DFT results

When PtRhRu$_2$ (space group I4/mmm) is calculated with PBEsol, the lattice constant a is 3.783 angstrom, the c is 7.693 angstrom, the calculated density is 15.09 g/cm3 and the average nearest-neighbor distance ⟨d$_{NN}$⟩ is 2.675 angstrom.
We ran PBEsol on AsB$_2$N (space group P$\bar{4}$m2) and found that its average volume per atom is 9.5 Å^3/atom.
When L12 LaPd$_3$ (space group Pm$\bar{3}$m) is calculated with PBEsol, the mean Fermi velocity ⟨v$_F$⟩ is 7.282 10⁵ m/s, the directionally averaged bare plasma frequency is 4.583 eV and the (ρλ)_avg over directions is 18.62 10⁻¹⁶ Ω m².
When 2H-CSi (under biaxial strain of +0.8% in the (11$\bar{2}$0) plane) is calculated with r²SCAN+D4, the calculated band gap is 2.59 eV. In the lab, unstrained CSi (2H, P63mc) shows a band gap of 3.2 eV.
When alpha-GeTe (space group R3m) (under biaxial strain of -2.4% in the (0001) plane) is calculated with PBEsol, the Debye temperature Θ$_D$ from the average sound velocity is 257.4 K. As measured, unstrained GeTe (trigonal, distorted NaCl, R3m) has a Debye temperature of 205 K (calorimetric, three-dimensional Debye fit, 50 K to room temperature).
We ran HSE06@PBE on rock-salt OSr (under biaxial strain of +1.5% in the (001) plane) and found that its calculated band gap is 4.92 eV. In the lab, unstrained OSr (Fm-3m) shows a band gap of 6.0 eV.
When Al$_2$C$_2$Ca (space group P$\bar{3}$m1) is calculated with TPSS, the hole conductivity effective mass (directional harmonic mean) is 0.479 m_0.
We ran PBEsol on SrCaCd4P4 (space group C2/m) and found that its m$_e$* is 0.10 m_0.
We ran PBEsol on BaMg$_2$Sb$_2$ (space group P$\bar{3}$m1) (under biaxial strain of -0.8% in the (0001) plane) and found that its calculated lowest direct band-gap energy E$_{dir}$ is 1.502 eV.
We ran rigid-ion Morse (force field) on MgO (space group Fm-3m) (-1.5% biaxial strain in the (001) plane) and found that its average volume per atom is 9.3 Å^3/atom. Experiment gives unstrained MgO (Fm-3m) a volume of 9.34 Å³/atom (diffraction).
When zinc-blende AlAs (space group F-43m) is calculated with PBEsol, the G$_{VRH}$ is 39.41 GPa, the Young's modulus (Voigt–Reuss–Hill average) is 100.1 GPa, the elastic constant C$_{11}$ is 107.8 GPa, the elastic constant C$_{12}$ is 54.60 GPa, the elastic constant C$_{44}$ is 51.27 GPa and the VRH Poisson's ratio is 0.270. As measured, it has a shear modulus of 44 GPa, a Young's modulus of 116 GPa, a C11 of 120.5 GPa (cubic, 298 K), a C12 of 57 GPa, a C44 of 59.5 GPa (zinc blende, 300 K) and a Poisson's ratio of 0.27.
We ran PBEsol on zinc-blende CdTe (space group F-43m) (at 2 GPa) and found that its m$_e$* is 0.06 m_0. Experimentally, CdTe (F-43m) at ambient pressure has an electron mass of 0.096 m_e.
We ran HSE06 on Mg$_2$Si (space group Fm$\bar{3}$m) (+3% [001] uniaxial strain, lateral dimensions fixed) and found that its calculated band gap is 0.53 eV. In the lab, unstrained Mg2Si (antifluorite, Fm-3m) shows a band gap of 0.77 eV (0 K, indirect).
We ran PBEsol on GeSi$_3$VW (space group P4mm) and found that its average volume per atom is 13.3 Å^3/atom.
We ran PBEsol on CuInPd$_2$ (space group P$\bar{6}$m2) (lattice fixed to that of Ag$_2$CuIn) and found that its mean Fermi velocity ⟨v$_F$⟩ is 5.859 10⁵ m/s, its directionally averaged bare plasma frequency is 5.578 eV, its ab-plane unscreened plasma frequency is 5.480 eV, its ω$_p$ ∥ c is 5.768 eV, its (ρλ)_avg over directions is 10.94 10⁻¹⁶ Ω m² and its basal-plane resistivity scaling figure of merit (ρ$_{0λ}$) is 10.54 10⁻¹⁶ Ω m².
When Al (space group Fm$\bar{3}$m) (at a pressure of 20 GPa) is calculated with PBEsol, the average volume per atom is 13.7 Å^3/atom. In experiments on Al (Fm-3m) at ambient pressure, the volume is 16.41 Å³/atom (diffraction).